Simulation summary

ordered Cd0.8Hg0.2O in C2/m, No. 12, (100) surface, 19.3 Å film | PBEsol | surface energy: 1.34 J/m2
Br4OTlW in C2/m, No. 12 | r²SCAN | density of states within about 0.4 eV of the Fermi level: 0.569 states/eV per atom
HgPbSe6Sn4 in C2/m, No. 12 | PBEsol | density of states within about 0.4 eV of the Fermi level: 0.274 states/eV per atom | energy of mixing from Sn5HgSe6 and Pb5HgSe6 in the C2/m structure: 2.815 meV/atom
Ga4AlAs2Sb3 in Cm, neutral Ga vacancy (next to 2 As and 2 Sb), 30-atom cell | r²SCAN | mean outward shift of the defect site's first shell of neighbours: -0.231 Å | largest shift of a host atom: 0.332 Å
Ba2Nb2O8Sr in R-3m, No. 166 | SevenNet-l3i5+D3(BJ) (machine-learned potential) | formation energy: -2.86 eV/atom
InPS2Se2 in C2, No. 5, (100) surface, 14.7 Å film | LDA | electron affinity: 4.45 eV
Al2Co2IrRhTi2 in P-4m2, No. 115, neutral aluminum-on-cobalt antisite (Al_Co) (site 1 of 2), 32-atom cell | PBEsol | density of states within about 0.4 eV of the Fermi level: 0.577 states/eV per atom | spin polarisation near the Fermi level: 26.65 % | net spin moment of the cell: 7.739 μB | largest spin moment on one atom: 1.006 μB
wolframite-type MgMoO4 in P2/c, No. 13, molybdenum-site hafnium (Hf_Mo), 1 in 4 | LDA+U | net spin moment of the cell: 1.999 μB | largest spin moment on one atom: 0.475 μB
CaGa2O4 in Fd-3m, No. 227, calcium-site sodium (Na_Ca), 1 in 4 | r²SCAN | computed widest gap near the Fermi level: 3.232 eV | computed gap between filled and empty levels: 0.000 eV
In2MgPo4 in I-42m, No. 121, (101) surface, 17.1 Å film | HISS (remark: doubtful: it includes the strain energy of another functional's geometry) | surface energy: 0.32 J/m2
chalcopyrite AgAlSe2 in I-42d, No. 122, aluminum-site sodium (Na_Al), 25% Na | HSE06 (remark: doubtful) | computed widest gap near the Fermi level: 1.518 eV | net spin moment of the cell: 2 μB | largest spin moment on one atom: 0.274 μB [measured: undoped AgAlSe2 (I-42d): band gap 2.7 eV (powder, diffuse reflectance)]
Au2BaSn2 in P4/nmm, No. 129, (100) surface, 9.5 Å film | r²SCAN | surface energy: 0.65 J/m2